Computed values

r2SCAN predicts that FeMn₃Ge₂ [Ibam] has a mean atomic volume of 14.6 Å3/atom.
r2SCAN gives Ba3Ga3NbSi2O14 [P321] an a-axis lattice thermal conductivity at room temperature (r2SCAN, phonon BTE) of 2.37 W/mK, a BTE-calculated b-direction phonon thermal conductivity κph at room temperature in r2SCAN of 2.37 W/mK, a κL along c at room temperature (r2SCAN-BTE) of 3.55 W/mK, a phonon mean-free-path at a normalised accumulated thermal conductivity of 0.5 at room temperature (Peierls–Boltzmann equation, r²SCAN) of 38.4 nm, an isotope-pure κph at room temperature, averaged over directions (BTE, r2SCAN) of 2.77 W/mK and a relative weight of four-phonon processes in the scattering of heat-conducting phonons at room temperature (r2SCAN Boltzmann transport) of 9.0 %.
r2SCAN predicts that a (100)-oriented ScHo₆Se₈ surface [Fm3̄m] has a surface energy per unit area of 0.58 J m-2.
r2SCAN gives Sn₂TiHfSc₂ [P4̄m2] a net spin moment of 0.00 Bohr magnetons per atom.
r2SCAN predicts that a (112̄)-oriented Al₃Ho₂Si₂ surface [C2/m] has an electron work function of 3.87 eV.
Boltzmann equation in r2SCAN+U gives MgMnC₂O₆ [R3̄] (remark: without scattering by spins) a κL,max/κL,min at room temperature from the r²SCAN+U phonon BTE of 1.19, a lowest directional κL at room temperature (r2SCAN+U, phonon BTE) of 7.54 W/mK and a mean phonon thermal conductivity κph at room temperature calculated using r2SCAN with a Hubbard U correction of 8.51 W/mK.
r2SCANh gives ThLi₂Te₃ [C2/m] a mean atomic volume of 29.9 Å3/atom.
r2SCAN, from the Fermi surface gives epsilon-SnAg₃ a ⟨ωp⟩ of 6.50 eV.
r2SCAN gives the (001) surface of Pd3Al2 [I4/mmm] an electron work function of 4.84 eV.
Boltzmann equation in the hybrid HSE06 predicts that GeMoO4 [C2/m] (temperature: 300) (remark: without scattering by spins) has an orientationally averaged κph at room temperature from the BTE with HSE06 force constants of 28.84 W/mK, a LTC in the most thermally resistive direction at room temperature from the phonon Boltzmann equation at the HSE06 level of 24.10 W/mK and an anisotropy factor κ_lat(max)/κ_lat(min) at room temperature from the BTE with the HSE06 hybrid functional of 1.32.
G₀W₀@r2SCAN (with r2SCAN's spin-orbit coupling added) predicts that Mg₃GeN₃ [R3̄] has a computed smallest direct gap from G0W0 with spin-orbit coupling of 3.73 eV and a computed difference between the direct and fundamental band gaps (G0W0+SOC) of 0.26 eV.
r2SCAN gives VO(AsO4) [Cc] a ΔHf of -1.86 eV/atom.
Boltzmann equation in the hybrid HSE06 predicts that CrMnF₅ [C2/c] (temperature: 300) has a mode-averaged relative phonon linewidth ⟨Γ/ω⟩ (HSE06 + BTE, 300 K) of 6.78 % and a relative coherence contribution to the lattice thermal conductivity at room temperature (BTE, HSE06) of 28.51 %.
r2SCAN+rVV10 gives the (321) surface of beta-Ti3Au [Pm-3n] an electron work function of 3.72 eV.
r2SCAN gives rock-salt erbium arsenide a mean atomic volume of 23.7 Å3/atom. Measurements on ErAs (Fm-3m) find a volume of 23.54 Å³/atom (diffraction).
r2SCAN gives Fe₃V₃C [Fd3̄m] a compression modulus of 193 GPa.
r2SCAN predicts that a (110)-oriented ZnMg₃S₄ surface [P4̄3m] has a surface energy per unit area of 0.64 J m-2.
Boltzmann equation in r2SCAN+U, with Ba's mass set to 300 gives Ba₂Cu₇As₆O₂₄ [P1̄] (temperature: 300, grain: 50, mass of: Ba, mass: 300.0) (remark: without scattering by spins) a lattice thermal conductivity along the b axis at room temperature (BTE, r2SCAN+U) with the atomic mass of one element modified of 1.54 W/mK, a κL along c at room temperature (r2SCAN+U BTE, modified mass for one element) of 1.72 W/mK and a κl,avg (grain size 50 nm, T = 300 K, BTE/r2SCAN+U, mass of one species changed) of 1.20 W/mK.
r2SCAN gives Y₄TeS₅ [C2/m] a compression modulus of 41 GPa.
r2SCAN gives Ca₂Ba₃Si₂N₆ [C2/c] an a-axis lattice thermal conductivity at room temperature (r2SCAN, phonon BTE) of 2.87 W/mK, a BTE-calculated b-direction phonon thermal conductivity κph at room temperature in r2SCAN of 2.49 W/mK, a κL along c at room temperature (r2SCAN-BTE) of 2.47 W/mK, a phonon mean-free-path at a normalised accumulated thermal conductivity of 0.5 at room temperature (Peierls–Boltzmann equation, r²SCAN) of 30.0 nm, an isotope-pure κph at room temperature, averaged over directions (BTE, r2SCAN) of 2.61 W/mK and a relative weight of four-phonon processes in the scattering of heat-conducting phonons at room temperature (r2SCAN Boltzmann transport) of 7.0 %.
r2SCAN+rVV10, from the optical spectrum gives BiSnIn [Pnma] a plasma frequency ωp of the free electrons of 6.13 eV.
PBEsol predicts that the (001) surface of SrRh2P2 [I4/mmm] has a surface energy per unit area of 0.79 J m-2.
phonons alone in PBEsol, with the spins held in order, at 300 K predicts that GaFe₃Ge₂ [P6/mmm] has an electron mean free path due to electron-phonon scattering at room temperature of 5.2 nm and an intrinsic (phonon-limited) resistivity ρ at room temperature of 36.42 micro-ohm cm.
time-dependent r2SCAN gives NaC₆ [P6/mmm] a main EELS peak energy (TDDFT) of 23.7 eV.